DFT results

r2SCAN+rVV10 predicts that tetragonal WTa8 (#139) has a formation energy of 0.0 eV/atom.

r2SCAN+rVV10 gives orthorhombic In9Rh4Sc11(130) surface (#65) a vacuum work function of 3.9 eV.

r2SCAN gives Th2Au3Al4Si2 (Cmmm) a cell volume per atom of 20 Å³ per atom.

r2SCAN predicts that cubic BaNaB12(311) surface (#225) has a γ_surf of 2.0 J m-2.

anisotropic Eliashberg theory in r2SCAN predicts that La4Si2I3 (P-3m1) has a superconducting transition temperature from anisotropic Eliashberg theory with the r2SCAN functional of 0.0 K.

In the lab, RuSi (P213) shows a band gap of 0.26 eV (electrical transport). HSE06 gives FeSi-type RuSi a calculated Eg of 0.7 eV.

PBEsol gives orthorhombic MoYC2 (#62) a net magnetization of 0.0 μB/atom.

r2SCAN+rVV10 predicts that tetragonal NbCs4O4(110) surface (#82) has a γ_surf of 0.1 J m-2.

r2SCAN predicts that orthorhombic AlInSeS2 (#36) has a crystal density of 3.90 g/cm³, a decomposition energy (negative if stable) of 28 meV atom⁻¹ and a cohesion energy of 3.84 eV/atom.

PBEsol predicts that orthorhombic Cu4Sc3Si4 (#71) has a net magnetization of 0.0 μB/atom.

r2SCAN gives the (100) surface of MgP4 (P21/c) a γ_surf of 0.7 J m-2.

r2SCAN+rVV10 gives Ga3PSe3 (R3m) a calculated Eg (direct) of 1.44 eV.